Simulation summary

[r2SCAN] LaCu5In(010) [Pnnm, No. 58]: work function φ = 3.18 eV
[r2SCAN+rVV10] A15 Mo3Os(111) [Pm-3n, No. 223]: work function φ = 4.34 eV
[the study of adsorption in BEEF-vdW (on RPBE's structures)] β-MgPd3 [Pm-3m], (111) surface: standard deviation of the oxygen adsorption energy over the BEEF-vdW ensemble = 0.26 eV, BEEF-vdW ensemble standard deviation of the OOH adsorption energy = 0.36 eV, standard deviation of E_ads(O) − E_ads(OOH) over the BEEF-vdW ensemble = 0.17 eV
[GW (G₀W₀@r2SCAN)] indium oxyfluoride (InOF) [Fddd, No. 70], start: r²SCAN: calculated energy band gap = 3.75 eV
[r2SCAN] LiIrAl2 [Fm-3m, No. 225]: volume per atom = 13.5 Å^3/atom; vs expt.: volume 13.54 Å³/atom (diffraction)
[r2SCAN+D4] SbTe2(20-21) [P-3m1, No. 164]: γ_surf = 0.24 J/m²
[r2SCAN] La3Ga [Pm-3m, No. 221]: mass density = 6.73 g cm⁻³, energy above the lowest-energy combination of other phases = 72 meV atom⁻¹, atomisation energy per atom = 3.97 eV per atom, DOS at the Fermi level = 1.44 per eV per atom
[PBEsol] Ba3Zn2Ga [C2/c, No. 15]: volume per atom = 32.6 Å^3/atom
[r2SCAN+rVV10] Hg2BeTe3 [Cmc21], interstitial P: Eb of one added P atom = -2.17 eV, relaxation volume of one P interstitial = 21.5 Å3
[r2SCAN] Ir3B2 [Fdd2]: ΔEf = -0.21 eV per atom
[r2SCAN] YAu3 [Pmmn, No. 59]: K0 = 112 GPa
[r2SCAN+rVV10] Pd6Te(11-20) [R-3m, No. 166]: γ_surf = 1.49 J/m²
[r2SCAN+rVV10] HgCdAsCl [Pmma, No. 51]: volume per atom = 28.9 Å^3/atom
[r2SCAN+rVV10] AgSbTe(201) [Pnma, No. 62] (remark: perhaps lowered by a distortion): γ_surf = 0.35 J/m²
[r2SCAN] MgNiAl4 [Cmcm, No. 63]: shear modulus G = 49 GPa, E = 125 GPa
[r2SCAN+rVV10] Ba2Sc2O5(310) [Ima2, No. 46]: γ_surf = 1.29 J/m²